Calculated properties

Calculations on dolerophanite (Cu2O(SO4)) with HSE06 hybrid DFT yield a calculated band gap of 3.5 eV.
With r2SCAN+D4, we obtain for TmNi2B2C (I4/mmm) a longitudinal speed of sound of 6.13 km/s, a transverse speed of sound of 3.16 km/s and a Debye temperature of 477 K. Experiment gives TmNi2B2C (phase not stated) a Debye temperature of 320 K (1.5 to 400 K, calorimetric, specific heat).
With DFT (PBE), we obtain for wurtzite CdS (P6_3mc, #186) a bulk modulus of 53 GPa. In the lab, it shows a bulk modulus of 59 GPa.
Calculations on hcp Ti with PBE0 yield a bulk modulus of 130 GPa. Experiment gives it a bulk modulus of 105.1 GPa (α (hcp)).
Calculations on sphalerite-type CuF with r2SCAN+D4 yield a magnetic moment of 0.0 μB/atom.
Calculations on monazite LaPO4 with vdW-DF3-opt2 yield an elastic constant C33 of 188 GPa, an elastic constant C44 of 46.7 GPa and an elastic constant C66 of 45.8 GPa.
Calculations on AlB2-type VB2 (P6/mmm) with SCAN yield a volume of 8 Å³/atom. Experiment gives it a volume of 7.82 Å³/atom (diffraction).
With RPBE, we obtain for Ti3AlC2 (P63/mmc) an elastic constant C33 of 284 GPa, an elastic constant C44 of 114 GPa and an elastic constant C66 of 134 GPa.
Calculations on half-Heusler TiNiSn with rVV10 yield an elastic constant C33 of 213 GPa, an elastic constant C44 of 63.9 GPa and an elastic constant C66 of 63.9 GPa.
Calculations on FeTe2O5Br (P2_1/c, #14) with revTPSS yield a spin moment of Fe of 3.70 μB. Measurements on it find an ordered moment of 4.02 μB (single crystal, for Fe, amplitude of incommensurate modulated moment, combined 1.8 K and 5 K data, neutron diffraction).
With r2SCAN+rVV10, at 300 K with vibrations, we obtain for NaCl-type RbI a volume of 50 Å³/atom. Experiment gives it a volume of 49.47 Å³/atom (diffraction).
Calculations on InCl3 (C2/m) with revPBE+D3 yield a formation energy of -1.3 eV/atom. Experimentally, it has a formation enthalpy of -128.4 kcal/mol (298 K).
With r2SCAN meta-GGA, we obtain for sillenite-type Bi12TiO20 a bulk modulus of 61 GPa.
With HSE06+D3, we obtain for hcp CrH a volume of 8 Å³/atom.
Calculations on perovskite NaMnF3 with DFT (PBEsol) yield a bulk modulus of 64 GPa.
With optB86b-vdW, we obtain for karrooite (MgTi2O5) (Cmcm, #63) an isotropic shear modulus of 73.3 GPa, an isotropic Young's modulus of 192 GPa, an isotropic Poisson's ratio of 0.310, an elastic constant C11 of 314 GPa, an elastic constant C12 of 152 GPa and an elastic constant C13 of 106 GPa. In experiments on it, the Young's modulus is 250 GPa (298 K).